## TaNi6Sn (P4/mmm)
HSE results
density of states within about 0.2 eV of the Fermi level: 0.409 states/eV per atom

## tetragonal InBSb₂ (P4̄m2, tetragonal), under uniaxial strain of +2% in the [100] direction, other dimensions fixed
GGA-PBEsol results
lowest optical phonon at the zone centre (negative if imaginary): 26.01 cm⁻¹

## orthorhombic MgFr₂Te₂ (Ibam, orthorhombic)
r²SCAN results
density: 5.084 g/cm³
mean distance to the nearest neighbour: 3.282 Å
lattice constant a: 8.193 Å
lattice constant b: 15.71 Å
lattice constant c: 7.362 Å
mean distance from the Mg site to its 4 nearest neighbours: 2.832 Å

## orthorhombic Al₂ScN₃ (Imm2, orthorhombic)
PET-OMat-S (machine-learned potential) results
lowest optical phonon at the zone centre (negative if imaginary): 211.5 cm⁻¹

## cubic NiCo₃ (Pm3̄m, cubic), at 4.5 GPa
PET-OMat-S (machine-learned potential) results
remark: without LO-TO splitting
highest zone-center phonon: 269 cm-1

## monoclinic Au₂AgPt₃Ca₃Sr₃ (C2, monoclinic)
AM05 results
formation energy: -0.62 eV/atom

## orthorhombic Mg₃STe₂ (Imm2, orthorhombic)
r²SCAN+D3(BJ)+SOC results
formation energy: -1.23 eV/atom

## Al2Si2O7 (C2/m)
PBEsol+D3 results
volume: 9.7 Å³/atom

## tetragonal In₄AuNi (P4/mmm, tetragonal)
OFR2 results
density of states within about 0.2 eV of the Fermi level: 0.363 states/eV per atom

## Mg3Ti4Al (P4/mmm), on the lattice of Mg3Sc4Al
GGA-PBEsol results
remark: doubtful
density of states within about 0.2 eV of the Fermi level: 1.087 states/eV per atom
spin polarisation near the Fermi level: 21.08 %

## monoclinic AuNaS₃ (C2/c, monoclinic)
GGA-PBEsol results
hole mass (harmonic mean over directions): 1.236 m_e

## rhombohedral Ru (ruthenium metal) (R3̄m, rhombohedral)
r²SCAN results
density: 12.41 g/cm³
mean distance to the nearest neighbour: 2.623 Å
lattice constant a: 2.701 Å
lattice constant c: 19.27 Å
mean distance from the Ru site to its 12 nearest neighbours: 2.675 Å
expt.: Ru (hcp, P63/mmc): density = 12.3 g/cm³ (300 K)

## NaSrAlF6 (P312)
PET-MAD-S 1.6 (machine-learned potential) results
elastic constant C44: 40.68 GPa
Poisson's ratio (Hill average): 0.306
longitudinal speed of sound in a polycrystal: 5.460 km/s
transverse speed of sound in a polycrystal: 2.887 km/s
elastic Debye temperature: 399.0 K

## orthorhombic AgCd₃Nb₃Ta₃ (Amm2, orthorhombic)
r²SCAN results
density: 11.22 g/cm³
mean distance to the nearest neighbour: 2.832 Å
lattice constant a: 4.779 Å
lattice constant b: 4.777 Å
lattice constant c: 16.43 Å
mean distance from Ta to its 8 nearest neighbours: 2.827 Å

## Ta2V2CN3 (Pm)
GGA-PBEsol results
formation energy: -1.05 eV/atom

## trigonal AlIn₂N₃ (P3̄m1, trigonal), +0.8% equibiaxial strain in (0001)
GGA-PBEsol results
lowest optical phonon at the zone centre (negative if imaginary): 112.0 cm⁻¹
mean lattice thermal conductivity at 300 K: 6.566 W/(m K)
lattice thermal conductivity across the c axis at 300 K: 6.235 W/(m K)
lattice thermal conductivity along the c axis at 300 K: 7.227 W/(m K)
mean lattice thermal conductivity at 300 K with a single isotope of each element: 6.569 W/(m K)

## tetragonal Hf₂Ge (I4/mcm, tetragonal), ε_[100] = +4.5%, uniaxial
r²SCAN results
Drude plasma energy (mean over directions): 3.575 eV
resistivity times mean free path, ρλ (mean over directions): 21.10 10⁻¹⁶ Ω m²
energy relative to the unstrained cell: 26.04 meV/atom
uniaxial stress, positive in tension: 9.443 GPa

## cubic Mn₃Si (trimanganese silicide) (Pm3̄n, cubic)
r²SCAN results
remark: doubtful: the run may have ended in a false, metastable or unconverged electronic or spin state
elastic constant C44: 68.85 GPa
largest spin moment on one atom: 1.784 μB
expt.: Mn3Si (Heusler type, Fm-3m): ordered moment = 2 μB (for Mn, Mn I site, approximate)

## tetragonal ordered AlP₀.₈As₀.₂ (I4̄m2, tetragonal)
GGA-PBEsol results
hole mass (harmonic mean over directions): 0.345 m_e
shear modulus (Hill average): 44.43 GPa
Young's modulus (Hill average): 113.3 GPa
elastic constant C11: 152.5 GPa
elastic constant C12: 35.80 GPa

## Zn2HgTe3 (I212121)
HISS results
volume: 27.4 Å³/atom

## trigonal CuAgF₆ (P312, trigonal)
HSE results
volume: 12.0 Å³/atom

## rhombohedral ordered In₀.₃₇₅Ga₀.₆₂₅P₀.₂₅As₀.₇₅ (R3m, rhombohedral), -0.8% equibiaxial strain in (0001)
HSE results
theoretical smallest direct gap: 0.674 eV
energy relative to the unstrained cell: 1.471 meV/atom
mean in-plane stress, positive in tension: -1.229 GPa

## wurtzite BP (P63mc), +1% uniaxial strain along [11-20]
GW (G0W0@HSE06) results
theoretical smallest direct gap: 3.798 eV
expt.: BP (F-43m): smallest direct gap = 4.25 eV (film, photo- and electroreflectance)

## orthorhombic PbSn₃Se₂Te₂ (Fmm2, orthorhombic)
r²SCAN results
energy of mixing from Pb2SeTe and Sn2SeTe in the Pmm2 structure: 4.150 meV/atom

## triclinic Ca₈BaAs₂P₄ (P1, triclinic)
r²SCAN results
volume: 28.8 Å³/atom

## monoclinic PuCs₂BrCl₅ (Cm, monoclinic)
GGA-PBEsol results
remark: doubtful
hole mass (harmonic mean over directions): 5.227 m_e

## alpha-V2O5 (Pmmn)
r²SCAN results
remark: doubtful
lattice constant c: 4.373 Å
shortest distance from V to its first shell of neighbours: 1.573 Å
expt.: a = 3.564, b = 11.512, c = 4.368 Å (292 K, diffraction, on the paper's own axes)

## tetragonal ZrGeO₄ (zirconium germanate) (I4₁/a, tetragonal), +0.8% equibiaxial strain in (100)
LDA results
energy relative to the unstrained cell: 1.413 meV/atom
mean in-plane stress, positive in tension: 3.052 GPa

## Ti2W2N3 (I4/mmm)
GGA-PBEsol results
density of states within about 0.2 eV of the Fermi level: 0.347 states/eV per atom
shear modulus (Hill average): 194.4 GPa
Young's modulus (Hill average): 487.6 GPa
elastic constant C11: 702.6 GPa
elastic constant C12: 106.9 GPa
elastic constant C13: 147.9 GPa

## hexagonal AlNbTi (P6₃/mmc, hexagonal), [112̄0], [11̄00] shear strain component = +3.6%
MACE-MPA-0 (machine-learned potential) results
energy relative to the unstrained cell: 4.947 meV/atom
shear stress: 2.617 GPa

## orthorhombic BiTa₅ (Cmmm, orthorhombic)
LDA results
theoretical band gap: 0.00 eV

## tetragonal RuTiSr₂O₆ (I4/m, tetragonal)
LDA results
magnetic moment: 0.12 μB/atom